DFT results

According to SevenNet-l3i5 (machine-learned potential), ThOTe (P4/nmm, No. 129) has an elastic constant C44 of 42.66 GPa, a ν (Hill average) of 0.288, a longitudinal wave velocity of the polycrystalline aggregate of 3.553 km s⁻¹, an isotropic aggregate VS of 1.937 km s⁻¹ and a Debye temperature (elastic) of 229.6 K.
At the PET-OMAD-S (machine-learned potential) level, NbTaP2 (P-6m2) (-3% uniaxial strain along [1-100], other dimensions held) shows an E(ε) − E(0) of 11.67 meV/atom and a uniaxial stress (+ tensile, − compressive) of -8.304 GPa.
At the MACE-MPA-0 (machine-learned potential) level, TlInS2-III shows a min. optical phonon freq. at Γ (imag. as negative) of 29.28 1/cm.
According to MACE-MPA-0 (machine-learned potential), LiCu4BiO4 (C2) has a cell volume per atom of 14.2 Å3/atom.
At the PBE level, a 2D sheet of VMoS4 (vanadium molybdenum sulfide) shows an average nearest-neighbor distance of 2.378 angstrom, a thickness between the outermost atoms of 3.123 angstrom, a lattice parameter a of 3.186 angstrom, a b lattice parameter of 11.06 angstrom and a mean distance d_avg of the 6 nearest atoms from the V site of 2.364 angstrom.
According to PBEsol, AlTaO4 (Cmc21) has a calculated direct gap Eg,dir of 3.253 eV.
According to rigid-ion Morse (force field), K2NiF4-type Sr2ZrO4 (+1.6% isotropic strain within the (001) plane) has an E(ε) − E(0) of 7.374 meV/atom and a half-trace of the in-plane stress tensor (compression negative) of 4.478 GPa.
According to rVV10, WMo3Te8 (Pmm2) (remark: doubtful) has an electron effective mass of 0.53 m0.
According to r2SCAN, ZnTiO3 (zinc titanium oxide) (Pm-3m, No. 221) (P = 8 GPa) (remark: doubtful) has a density of states within about 0.2 eV of the Fermi energy of 0.025 states/eV per atom.
At the LDA level, ZrO2 (P42/nmc) (+3.6% uniaxial strain along [110]) shows an electron effective mass of 0.71 m0.
According to PBEsol, HfSi2O6 (C222, No. 21) (applied [100]–[001] shear of +2.4%) has an electron effective mass of 0.57 m0.
According to LDA, Hf2ZrNbO8 (hafnium zirconium niobium oxide) (Pmm2, No. 25) (+2.4% isotropic strain within the (010) plane) has a maximum first-shell bond length around hafnium of 2.399 angstrom and a lattice strain perpendicular to the (010) planes of -1.779 %.
At the LDA level, Ag3PS4 (Pmn21) (+2.4% biaxial strain in the (001) plane) shows a mh* (harmonic average over directions) of 1.101 m0.
According to PBEsol, TaNb2VO10 (tantalum niobium vanadium oxide) (Pm, No. 6) (P = 8 GPa) (remark: doubtful) has an electron effective mass of 2.09 m0.
At the MACE-MPA-0 (machine-learned potential) level, Hf3Ge3N8 (R-3m, No. 166) shows a cell volume per atom of 11.9 Å3/atom.
At the PBEsol level, LaScO3 (lanthanum scandium oxide) (R-3c, No. 167) shows a mh* (harmonic average over directions) of 0.819 m0.
According to LDA+U, LaScCr2O6 (lanthanum scandium chromium oxide) (R3, No. 146) (P = 5 GPa) has a maximum spin magnetic moment on a single atom of 2.811 μ_B.
At the PBEsol level, TlBiSe2 (thallium bismuth selenide) (R-3m, No. 166) ((0001) plane strained biaxially by +2.4%, remaining dimensions unchanged) shows an average nearest-neighbor distance of 3.052 angstrom, a smallest first-neighbour distance of thallium of 3.258 angstrom and a maximum first-shell bond length around thallium of 3.258 angstrom.
According to PBE, CaSrTi2O6 (Pmm2) has a lattice parameter a of 3.882 angstrom, a b lattice parameter of 7.761 angstrom, a lattice parameter c of 4.072 angstrom, a density of 4.324 g/cm^3, an average nearest-neighbor distance of 2.015 angstrom and a smallest first-neighbour distance of calcium of 2.427 angstrom.
At the CHGNet 0.3.0 (machine-learned potential) level, Al2Si2O7 (Fd-3m, No. 227) (P = 6 GPa) shows a cell volume per atom of 8.2 Å3/atom.
At the PBEsol level, MgZn4O5 (P63mc) shows an electron effective mass of 0.18 m0.
At the PET-OMat-S (machine-learned potential) level, intermetallic CdAl11 (Amm2, No. 38) shows a bulk modulus K of 70 GPa.
At the r2SCAN level, Ru3PtIrSi5 (ruthenium platinum iridium silicide) (P4mm, No. 99) shows a calculated bandgap of 0.00 eV.
At the PBEsol level, a 2D sheet of Mg4I5Br3 (ε_biax = +4.5% in plane) shows an ionization potential of 6.76 eV.
According to r2SCAN+D3(BJ), 4H-SnS2 (P63mc) (remark: doubtful: it includes the strain energy of another functional's geometry) has an energy relative to the 1T phase of -0.060 meV/atom.
At the SevenNet-l3i5 (machine-learned potential) level, ZnHf2O5 (Cmcm) shows a Voigt–Reuss–Hill shear modulus of 53.61 GPa, a VRH-averaged elastic modulus E of 143.8 GPa, a ν (Hill average) of 0.341, a longitudinal wave velocity of the polycrystalline aggregate of 5.388 km s⁻¹, an isotropic aggregate VS of 2.649 km s⁻¹ and a Debye temperature (elastic) of 370.6 K.
At the PBEsol level, RbW2O6 (Fm-3m) shows a lattice parameter a of 7.762 angstrom, a density of 7.801 g/cm^3, an average nearest-neighbor distance of 2.030 angstrom, a smallest first-neighbour distance of oxygen of 1.940 angstrom and a maximum first-shell bond length around oxygen of 1.940 angstrom.
Experimentally, unstrained GaSb (F-43m) has a Poisson's ratio of 0.248 (isotropic average of measured elastic constants), a longitudinal speed of sound of 4.3 km/s and a transverse speed of sound of 2.52 km/s. Experimentally, unstrained GaSb (cubic, F-43m) has a Debye temperature of 269 K (300 K). According to PBE, GaSb (gallium antimonide) (P63mc, No. 186) (constrained to the InSb lattice) (remark: doubtful) has an elastic constant C44 of 17.77 GPa, a ν (Hill average) of 0.031, a longitudinal wave velocity of the polycrystalline aggregate of 3.051 km s⁻¹, an isotropic aggregate VS of 2.123 km s⁻¹ and a Debye temperature (elastic) of 207.0 K.
At the PBE level, GeSi2 (P-3m1, No. 164) (-3.6% isotropic strain within the (0001) plane) shows a calculated bandgap of 0.00 eV.
At the SCAN level, cubic NbN (remark: doubtful) shows a density of states within about 0.2 eV of the Fermi energy of 0.424 states/eV per atom.
According to PBE, Sc3Nb3Bi2 (Amm2) (at 2 GPa) has a density of states within about 0.2 eV of the Fermi energy of 0.895 states/eV per atom.
According to PBE, NaLaVO4 (sodium lanthanum vanadium oxide) (I4mm, No. 107) (FM) has a lattice parameter a of 3.798 angstrom, a lattice parameter c of 12.26 angstrom, a density of 5.198 g/cm^3 and an average nearest-neighbor distance of 2.046 angstrom.